DFT results

Task: estimate the PBEsol result for PdPtSi (space group P-62m) (on the lattice of PdNiSi).
Answer: near-Fermi-level density of states (DOS, window half-width ≈ 0.2 eV) 0.148 states/eV per atom

Q: What does HSE06 give for AlPS₄ (space group I222, #23) (biaxially strained by +0.8% in the (001) plane)?
A: The calculated minimum vertical band gap is 3.722 eV.

Task: estimate the PBEsol result for NaZnHCl₂ (space group Pmmm, #47) (under 20 GPa pressure).
Answer: reciprocal of the direction-averaged inverse hole effective mass 0.874 m₀

Q: What does r2SCAN+rVV10 give for MnFeTe₂ (space group P3̄m1, #164) (biaxially strained by +1% in the (0001) plane)?
A: The near-Fermi-level density of states (DOS, window half-width ≈ 0.2 eV) is 0.334 states/eV per atom, the degree of spin polarisation around EF is 71.12 % and the maximum atom-resolved spin moment is 3.885 μ_B.

Q: What does PBEsol give for Sc3Co2Ge3 (space group Cmcm) (+2% biaxial strain in the (001) plane)?
A: The near-Fermi-level density of states (DOS, window half-width ≈ 0.4 eV) is 0.690 states/eV per atom, the elastic strain energy is 8.504 meV atom⁻¹ and the average of the two in-plane principal stresses (tension taken as positive) is 4.227 GPa.

Task: estimate the MS2 result for a two-dimensional (2D) nanosheet of HfSiTe.
Answer: calculated E_gap 0.0 eV

Task: estimate the PBE+D3(BJ) result for WMoS₂Se₂ (space group P3m1, #156) (under 1.5 GPa pressure).
Answer: CBM effective mass 0.51 m₀

Q: What does r2SCAN give for zinc blende CdS (space group F4̄3m, #216)?
A: The cell volume per atom is 25 Å³/atom.
Experimentally, it has a volume of 24.81 Å³/atom (diffraction).

Task: estimate the SevenNet-0 (machine-learned potential) result for Sr₂HfFeO₆ (space group Fm3̄m, #225) (biaxially strained by -0.8% in the (001) plane).
Answer: cell volume per atom 13 Å³/atom

Q: What does PBEsol give for hexagonal Na₃Sb (space group P6₃/mmc, #194)?
A: The reciprocal of the direction-averaged inverse hole effective mass is 0.190 m₀.

Q: What does rev-vdW-DF2 give for Al4Se3S (space group P3m1)?
A: The E_form is -0.8 eV atom⁻¹.

Q: What does PET-MAD-S 1.6 (machine-learned potential) give for In₄B₃P₇ (space group R3m, #160)?
A: The cell volume per atom is 19 Å³/atom.

Q: What does PBE give for Co₃Ni₅Ge₂Si₂ (space group P3m1, #156)?
A: The near-Fermi-level density of states (DOS, window half-width ≈ 0.4 eV) is 0.685 states/eV per atom.

Q: What does PBEsol give for LiGa₃ (space group Pm3̄m, #221)?
A: The near-Fermi-level density of states (DOS, window half-width ≈ 0.2 eV) is 0.337 states/eV per atom.

Task: estimate the r2SCAN result for SnHfSi₂O₈ (space group Imm2, #44).
Answer: reciprocal of the direction-averaged inverse hole effective mass 1.604 m₀

Task: estimate the PET-OMAD-S (machine-learned potential) result for GeSb2SeTe3 (space group Imm2).
Answer: cell volume per atom 30 Å³/atom